Q: What does DFT (PBEsol) give for C54 titanium digermanide?
A: The density of electronic states g(E) within roughly 0.4 eV on either side of the Fermi level is 0.374 states/eV per atom.

Task: estimate the DFT (r2SCAN) result for a Pb-on-Na substitution (Pb_Na) in cubic Cu2Na (space group Fd-3m) (1 of 8 replaced).
Answer: lattice parameter along the a axis 7.152 Å, average of the 16 shortest interatomic distances from the doping site 2.995 Å and change in average atomic volume 0.434 %

Q: What does WC give for neutral H in an interstitial position (H_i) in rhombohedral ordered Sn0.25Ge0.75 (space group R3m) (supercell of 28 atoms)?
A: The density of electronic states g(E) within roughly 0.4 eV on either side of the Fermi level is 0.141 states/eV per atom.

Q: What does revPBE give for a freestanding sheet of orthorhombic ordered W0.5Mo0.5Se2 (space group Pmmn) (1L)?
A: The ionization energy is 5.07 eV.

Q: What does PET-OMat-S (machine-learned potential) give for orthorhombic MgMnO4Pt (space group Imma)?
A: The volume is 12.0 Å^3/atom.

Task: estimate the DFT (r2SCAN) result for monoclinic CdMnO7V2 (space group C2).
Answer: volume 13.2 Å^3/atom

Task: estimate the PBE+D3(BJ) result for a sheet of Fe3SSe2 (space group P3m1) (1 layer).
Answer: average nearest-neighbor distance 2.253 Å, separation of the outermost nuclei along the surface normal 6.221 Å and lattice parameter along the a axis 3.660 Å

Task: estimate the DFT (LDA) result for a (010)-oriented beta-manganese pyrovanadate surface (space group C2/m) (slab thickness = 12.8 Å).
Answer: ionization energy 5.15 eV
As measured, Mn2V2O7 (phase not stated) has an ionisation energy of 5.5 eV (film, n-type, undoped, UPS).

Task: estimate the DFT (r2SCAN) result for a neutral Pd monovacancy (V_Pd) in a sheet of palladium disulfide (supercell of 24 atoms).
Answer: separation of the outermost nuclei along the surface normal 1.302 Å, average outward relaxation of the first-neighbor shell around the defect -0.086 Å and largest atomic shift in the host crystal 0.158 Å

Task: estimate the DFT (LDA) result for a neutral Al monovacancy (V_Al) (next to 6 Al and 6 Cu) in η2-AlCu (space group C2/m) (supercell of 30 atoms).
Answer: density of electronic states g(E) within roughly 0.4 eV on either side of the Fermi level 0.240 states/eV per atom

Task: estimate the MACE-MPA-0 (machine-learned potential) result for NbGa3 (space group Fmmm).
Answer: volume 15.8 Å^3/atom
Experiment gives NbGa3 (I4/mmm) a volume of 15.65 Å³/atom (293 K, diffraction).

Q: What does DFT (LDA) give for an Al-on-Si substitution (Al_Si) (site 3 of 3) in orthorhombic CGe4Si3Sn2 (space group Imm2) (1 of 9 replaced)?
A: The density of electronic states g(E) within roughly 0.4 eV on either side of the Fermi level is 0.168 states/eV per atom.

Task: estimate the AM05 result for a (110)-oriented orthorhombic SnTe4Ti surface (space group Imma) (slab thickness = 5.7 Å).
Answer: calculated band gap 0.00 eV

Q: What does DFT (PBE) give for rhombohedral AlO4ScZn (space group R3m)?
A: The m_h* (harmonic average over directions) is 1.720 m0.

Q: What does DFT (PBE) give for a (100)-oriented orthorhombic O4TiW surface (space group Imm2) (slab thickness = 6.0 Å) (remark: doubtful: the gap is so narrow that the bands may be crossed or inverted)?
A: The calculated band gap is 0.11 eV.

Q: What does DFT (PBEsol) give for CsMn2P2 (space group I4/mmm)?
A: The magnetization M is 0.71 μ_B/atom.

Task: estimate the PET-MAD-S 1.6+D3(BJ) (machine-learned potential) result for orthorhombic AsS3Sb (space group Pmn2_1).
Answer: highest zone-center phonon frequency of the computed cell 367.7 cm⁻¹

Q: What does PET-OMat-S (machine-learned potential) give for a (11-20)-oriented hexagonal Ca3S2Se surface (space group P-6m2) (slab thickness = 6.0 Å)?
A: The surface energy σ is 0.77 J m-2.

Q: What does DFT (PBEsol) give for monoclinic ordered Sn0.2Ge0.8 (space group C2/m)?
A: The density of electronic states g(E) within roughly 0.4 eV on either side of the Fermi level is 0.068 states/eV per atom.

Task: estimate the DFT (PBEsol) result for the (100) surface of AgCu2Sn (space group Pmn21) (6.7 Å film).
Answer: electron work function 4.64 eV

Task: estimate the DFT (r2SCAN) result for a Ca-on-Na substitution (Ca_Na) (4-fold site) in orthorhombic disodium chromate (space group Cmcm) (1 of 12 replaced) (remark: doubtful).
Answer: change in average atomic volume 0.077 %

Q: What does DFT (PBEsol) give for the (11-20) surface of trigonal BaSi2 (space group P-3m1) (6.1 Å film)?
A: The surface energy σ is 0.66 J m-2.

Task: estimate the PET-OMAD-S (machine-learned potential) result for the (100) surface of Ga2AlAs3 (space group Imm2) (10.0 Å film).
Answer: surface energy σ 0.69 J m-2

Q: What does DFT (r2SCAN) give for a (001)-oriented MoSi2-type Ti2Zn surface (space group I4/mmm) (slab thickness = 5.4 Å)?
A: The density of electronic states g(E) within roughly 0.2 eV on either side of the Fermi level is 2.515 states/eV per atom.

Q: What does HSE06@PBE give for a freestanding sheet of monoclinic PS3Zn (space group C2/m) (2L)?
A: The CBM depth below vacuum is 3.45 eV.

Q: What does PET-MAD-S 1.6 (machine-learned potential) give for the (100) surface of GaSb (space group I-4m2) (11.1 Å film)?
A: The surface energy σ is 0.35 J m-2.

Q: What does GLLB-SC give for monoclinic GeSSeSn (space group P2_1/m)?
A: The m_h* (harmonic average over directions) is 0.294 m0.

Task: estimate the PBE+D3(BJ) result for a Br-on-S substitution (Br_S) (site 2 of 4) in trigonal ordered AlSe0.5S0.5 (space group P3m1) (1 of 12 replaced) (remark: doubtful).
Answer: net spin magnetization integrated over the cell 0.381 μB and highest spin magnetic moment among all atomic sites 0.014 μB

Q: What does DFT (PBE) give for a (010)-oriented orthorhombic ordered NbAs0.5P0.5 surface (space group Imm2) (slab thickness = 5.2 Å)?
A: The calculated band gap is 0.00 eV.

Q: What does HSE06@PBE give for the (001) surface of GaAlS3 (space group C2/m) (13.8 Å film)?
A: The calculated band gap is 2.36 eV.

Task: estimate the DFT (PBE) result for a neutral Mg monovacancy (V_Mg) (site 1 of 2) in rhombohedral GeMg2O6Sn (space group R3) (supercell of 40 atoms).
Answer: net spin magnetization integrated over the cell 2 μB and highest spin magnetic moment among all atomic sites 0.267 μB

Q: What does SevenNet-0 (machine-learned potential) give for a neutral As vacancy in zinc-blende AlAs (space group F-43m) (32-atom cell, As-rich)?
A: The formation energy is 3.27 eV.